DFT results

Compound; Space group; System; Theory; Remark; Result; lab value
zirconium dioxide (ZrO₂); No. 62; (001)-oriented surface, 14.5-Å-thick slab; r²SCAN; -; surface energy 0.9 J/m²; ZrO2 (phase not stated): mean surface energy = 0.6 J/m²
ZrTi5N6; C2/m; -; LDA; -; computed band gap 0.0 eV; -
wurtzite ZnTe; P63mc; neutral Zn vacancy, under +1% of biaxial strain in the (0001) plane, 36-atom cell; PBE+D3(BJ); doubtful; "net spin moment of the cell 0.481 μB; largest spin moment on one atom 0.080 μB"; -
WSSe; P3m1; P substituting for Se (site 2 of 4), 1 in 12; PBE; doubtful; "net spin moment of the cell 0.000 μB; largest spin moment on one atom 0.000 μB"; -
arsenic selenide (As₂Se₃); -; atomically thin sheet; HSE06@PBE; -; computed band gap 2.1 eV; -
Sn₃PtTe₈(101̄0) slab; No. 164; 11.1-Å-thick slab; r²SCAN; -; density of states within about 0.2 eV of the Fermi level 0.568 states/eV per atom; -
chalcopyrite zinc tin phosphide; No. 122; -; PET-OMat-S (machine-learned potential); -; volume 23 Å³ per atom; -
CdSiN₂; No. 160; Ag_Cd defect, 1/7 substitution; LDA; -; "net spin moment of the cell 1.071 μB; largest spin moment on one atom 0.083 μB"; -
Cd2SSe; R-3m; -; SevenNet-l3i5 (machine-learned potential); -; volume 22 Å³ per atom; -
ZrVSi; P4/nmm; -; PBEsol; doubtful: it includes the strain energy of another functional's geometry; formation energy -0.8 eV per atom; -
zinc tin antimonide (ZnSnSb₂); No. 122; (110)-oriented surface, 6.6-Å-thick slab; LDA; -; "mean distance to the nearest neighbour 2.647 Å; distance between the film's outermost nuclei 4.921 Å; shortest distance between two atoms 2.590 Å"; -
zinc silicon nitride (ZnSiN₂); No. 156; -; PBEsol; -; lowest optical phonon at the zone centre (negative if imaginary) 162.7 cm⁻¹; -
molybdenum mononitride (MoN); No. 139; (101)-oriented surface, 8.3-Å-thick slab; PBE; -; density of states within about 0.2 eV of the Fermi level 0.687 states/eV per atom; -
K₄CdP₂; No. 166; -; r²SCAN; -; "lattice constant a 5.683 Å; lattice constant c 27.09 Å; density 2.174 g/cm³; mean distance to the nearest neighbour 2.914 Å; mean distance from P to its nearest neighbour 2.395 Å"; a = 5.681 Å (single crystal, single-crystal X-ray diffraction)
Hf₂ZrS₄Te₂; -; atomically thin sheet; PBE; -; "computed widest gap near the Fermi level 0.574 eV; computed gap between filled and empty levels 0.574 eV"; -
VS2; P-3m1; sheet, 3 layers; PW91; -; work function 5.4 eV; -
zinc-blende MgSe; F-43m; (110) surface, 12.6 Å film; r²SCAN; -; "mean distance to the nearest neighbour 2.528 Å; distance between the film's outermost nuclei 10.76 Å; shortest distance between two atoms 2.487 Å"; -
PdTeSe(112̄0) slab; No. 156; 5.9-Å-thick slab; r2SCAN+rVV10; -; density of states within about 0.2 eV of the Fermi level 0.302 states/eV per atom; -
cubic ZnIn2S4; Fd-3m; -; revTPSS; doubtful: it includes the strain energy of another functional's geometry; formation energy -0.6 eV per atom; -
MgY2C2; P-6m2; -; PBEsol; -; "lattice constant a 3.737 Å; lattice constant c 7.395 Å"; -
Al₂PAs(112̄0) slab; No. 160; 9.9-Å-thick slab; r²SCAN; -; ionization potential 5.8 eV; -
Si₂CGe(100) slab; No. 31; 10.0-Å-thick slab; PBE; -; electron affinity 4.5 eV; -
MgZnTe₂(112̄0) slab; No. 156; 6.6-Å-thick slab; HSE06@PBE; -; ionization potential 6.1 eV; -
cubic indium arsenide; No. 216; Cuᵢ⁰ defect, 32-atom simulation cell; PBEsol; -; largest shift of a host atom 0.046 Å; -